Task: estimate the DFT (PBE) result for Si substituting for Ga in PtGa (P213) (1 in 16).
Answer: unit-cell edge length a 4.964 Å, doped-site bond distance d_avg, averaged over the 7 nearest neighbours 2.581 Å and relative variation of the volume per atom -0.459 %

Q: What does DFT (PBE) give for Cd substituting for Zn (site 6 of 6) in Zn6STe5 (Cm) (1 in 18)?
A: The unit-cell edge length a is 15.96 Å, the b-axis lattice constant is 4.300 Å, the length of lattice vector c is 10.24 Å, the doped-site bond distance d_avg, averaged over the 4 nearest neighbours is 2.825 Å and the relative variation of the volume per atom is 1.192 %.

Q: What does DFT (PBEsol) give for bromine-site sulfur in BrCs₂I (I4/mmm, no. 139) (biaxial ε∥ = -0.8% on (001), doping level 1/8)?
A: The unit-cell edge length a is 6.165 Å, the length of lattice vector c is 8.844 Å, the doped-site bond distance d_avg, averaged over the 8 nearest neighbours is 3.773 Å and the relative variation of the volume per atom is 0.155 %.

Q: What does DFT (PBEsol) give for MoSi₆W₂ (C222, no. 21)?
A: The unit-cell edge length a is 4.580 Å, the b-axis lattice constant is 7.941 Å, the length of lattice vector c is 6.597 Å, the density ρ is 8.751 g/cm³, the ⟨dNN⟩ is 2.558 Å and the shortest nearest-neighbor distance is 2.551 Å.

Q: What does DFT (r2SCAN) give for oxygen-site nitrogen (site 3 of 3) in strontium hafnium oxide (Cmcm, no. 63) (N doping level: 4.17%)?
A: The unit-cell edge length a is 8.100 Å, the b-axis lattice constant is 8.261 Å, the length of lattice vector c is 8.164 Å, the doped-site bond distance d_avg, averaged over the 2 nearest neighbours is 2.132 Å and the relative variation of the volume per atom is 0.515 %.

Task: estimate the DFT (PBEsol) result for fluorine-site sulfur in BBe₂F₂KO₃ (R32, no. 155) (site fraction 1/8).
Answer: unit-cell edge length a 4.434 Å, length of lattice vector c 19.78 Å, mean distance between the dopant and the closest atom 2.077 Å and relative variation of the volume per atom 5.282 %

Task: estimate the DFT (PBEsol) result for spinel CuS₄Ti₂.
Answer: unit-cell edge length a 9.874 Å, density ρ 3.968 g/cm³, ⟨dNN⟩ 2.272 Å and mean Ti–neighbor distance (6 nearest neighbors) 2.428 Å
In experiments on it, a = 10.006 Å (293 K, diffraction).

Task: estimate the DFT (PBE) result for W substituting for Sc in ScInAl2O6 (R3) (1 in 4).
Answer: unit-cell edge length a 5.169 Å, length of lattice vector c 13.46 Å, doped-site bond distance d_avg, averaged over the 6 nearest neighbours 2.120 Å and relative variation of the volume per atom 0.734 %